Calculated properties

Co2Ni2GeSi3 [Pm], +2% uniaxial strain along [001] by MACE-MPA-0 (machine-learned potential) => volume 12.3 Å³/atom
TiMoSe2Te2 [Pm, monoclinic] by PBE+D3(BJ) => volume 22.4 Å³/atom
CuGaSSe [P3m1, trigonal], (11-20) plane strained biaxially by +1% by rVV10 => density of states within about 0.2 eV of the Fermi level 0.299 states/eV per atom, mean Fermi velocity 2.440 10⁵ m/s
TiNbAlC [P-3m1, trigonal], uniaxial strain ε = -1.5% along [0001] by r2SCAN meta-GGA => volume 14.1 Å³/atom
GdGa2AlO6 [R3, rhombohedral], uniaxial strain ε = -1.5% along [0001] by DFT (PBEsol) => magnetic moment 0.70 μB/atom
In2Al5As7 [I-4m2, tetragonal] by PET-MAD-S 1.6 (machine-learned potential) => lowest optical phonon at the zone centre (negative if imaginary) 43.83 cm⁻¹
Rb4CoNi3F12 [R-3m, rhombohedral] by PBE+U => lattice constant a 5.976 Å, lattice constant c 29.52 Å
Sb2TeSe [P3m1] by PBE+D3(BJ) => density 6.464 g/cm³, mean distance to the nearest neighbour 2.945 Å, lattice constant a 4.190 Å, lattice constant c 22.82 Å, mean distance from the Sb site to its first shell of neighbours 2.957 Å
TiS [P63/mmc, hexagonal] by vdW-DF-C09 (remark: without LO-TO splitting) => highest zone-center phonon 359 cm-1
Ir2CoNi5Si8 [Pm], at 1.5 GPa by GFN1-xTB (tight binding) (remark: doubtful: it relaxed to a cell whose proportions differ from the given one's by over 8%) => volume 13.9 Å³/atom
alpha-quartz BeF2 [P3121, trigonal], shear strain of +1.5% between the [11-20] and [0001] directions by DFT (PBE) => electron effective mass 0.67 m_e
cubic perovskite PbTiO3, under 4 GPa pressure by HSEsol => calculated smallest direct gap 2.692 eV
CsSe2O6 [Fd-3m, cubic] by MACE-MPA-0 (machine-learned potential) => bulk modulus 99 GPa
Sn4CGe3 [Amm2, orthorhombic] by DFT (PBEsol) => formation energy 0.37 eV/atom
α-NaAlO2 [R-3m, rhombohedral], (0001) plane strained biaxially by +1.2% by DFT (PBEsol) => hole mass (harmonic mean over directions) 2.162 m_e
wurtzite GaSb [P63mc], +1.2% uniaxial strain along [11-20] by PBE+D3 (remark: without LO-TO splitting) => highest zone-center phonon 228 cm-1 [experiment: GaSb (F-43m): highest zone-centre phonon = 226 cm⁻¹ (by Raman scattering, on a bulk sample)]